Calculated properties

With r2SCAN+rVV10, we obtain for the (100) surface of CuC12As4N12F31 (P1) (remark: perhaps lowered by a distortion) a surface energy of 0.1 J/m2.

Calculations on the (212) surface plane of Ru-In-Ga compound RuInGa2 (P42/mnm) with r2SCAN+rVV10 yield a surface energy of 1.4 J/m2.

Experiment gives Ir (Fm-3m) a volume of 14.15 Å³/atom (diffraction). Calculations on Ir (Cm) (spin polarization neglected) with r²SCAN yield a volume of 15 Å³/atom.

With r2SCAN+rVV10, we obtain for TlGa(SO4)2F2 (P21/c) a density-of-states mass of the electrons of 1.07 mₑ, a density-of-states mass of the holes of 3.24 mₑ, an electrons' least distance to the next band, among the states near their edge of 0.44 eV, an electron mass in the lightest direction of 1.03 mₑ, an electron mass in the heaviest direction of 1.23 mₑ and a distance from the electrons' edge to the other spin's of 0.00 eV.

With PBEsol, we obtain for Pd2PtAl6 (Immm) a calculated band gap of 0.0 eV.

Calculations on the Ru-Zn compound RuZn3 (I4/mmm) with r²SCAN yield a density of 9.11 g/cm³, an energy above competing phases of 61 meV/atom, a cohesive energy of 2.79 eV/atom and a states at Fermi level of 0.39 per eV per atom.

Calculations on the calcium praseodymium germanide CaPrGe3 (Cmcm) with r²SCAN yield a formation energy of -0.7 eV/atom.

Calculations on a (010)-oriented BaSi3O7 surface (Ama2) with r²SCAN yield a surface energy of 0.5 J/m2.

Calculations on the zirconium nitride Zr7N9 (C2/m) with r²SCAN yield a volume of 12 Å³/atom.

With r2SCAN+rVV10, we obtain for the lithium barium bismuth telluride LiBa2BiTe (P63/mmc) a bulk modulus of 31 GPa.

Calculations on NaHf2Ta2Al13Si (P4/nmm) with r²SCAN yield a flatness of the equilibrium shape of 6.09, a mean surface energy of the equilibrium shape of 0.59 J/m² and a formation energy of a 5 nm particle of -0.221 eV per atom.

Calculations on Cs6Ta5NbBrF35 (P1) with r2SCAN+rVV10 yield a bulk modulus of 17 GPa.

Calculations on the Li-Sc-Al compound LiSc5Al2 (P4/mmm) with r²SCAN yield a formation energy of -0.2 eV/atom.

Calculations on galenobismutite (PbBi2S4) with HSE06 with spin-orbit coupling yield an excess of the least direct gap over the band gap by HSE06 with spin-orbit coupling of 0.10 eV and a narrowing of HSE06's band gap by spin-orbit coupling of 0.48 eV.

With r²SCAN, we obtain for the lanthanum ruthenium phosphide LaRu2P2 (Immm) a net magnetic moment of 0.0 μB/atom.

With r²SCAN, we obtain for the (010) surface plane of sodium calcium tin oxide Na2Ca9Sn3O4 (Cmmm) (remark: on (010), N next to Ca, H to O) an energy of NH3's fragments side by side in r2SCAN of -1.06 eV.